hexagonal W₃AlC₂ [P6₃/mmc]; LAK; density of electronic states g(E) within roughly 0.4 eV on either side of the Fermi level 0.647 states/eV per atom
CsCl-type cesium auride [Pm-3m], [001] axis strained uniaxially by +2.4%; DFT-LDA (remark: without LO-TO splitting); highest-frequency Γ mode without LO–TO splitting 68 cm⁻¹
alpha-cristobalite silica, [110] axis strained uniaxially by -2%; PET-OMat-S (machine-learned potential); volume per atom 15 Å³/atom; vs experimental value: unstrained SiO2 (P41212): volume 14.27 Å³/atom (diffraction)
rhombohedral Cd₂SSe [R3m]; HSE06@PBE; theoretical band gap 1.5 eV
alpha-gallium nitride; DFT (PBEsol); unit-cell parameter a 3.183 Å; lattice constant c 5.185 Å; ρ_calc 6.113 g cm⁻³; mean NN distance 1.946 Å; d_min(N–first shell) 1.946 Å; maximum first-shell N–neighbour separation r_max 1.953 Å; vs experimental value: a = 3.189, c = 5.186 Å (wurtzite, 298 K), density 6.07 g/cm³ (hexagonal)
Mg3Cd3Zn2O8 [Pmm2], -3% biaxial strain in the (001) plane; DFT (PBE); harmonic average of the effective mass of holes over crystal directions 1.950 m₀; elastic strain energy 16.48 meV/atom; average in-plane normal stress (+ tensile, − compressive) -7.721 GPa
hexagonal ZrSiC₂ [P6₃mc]; SevenNet-0 (machine-learned potential) (remark: without LO-TO splitting); highest-frequency Γ mode without LO–TO splitting 820 cm⁻¹
monoclinic MgZnO₂ [Pm], +0.75% shear deformation between [001] and [010]; DFT (PBEsol); me* 0.25 m₀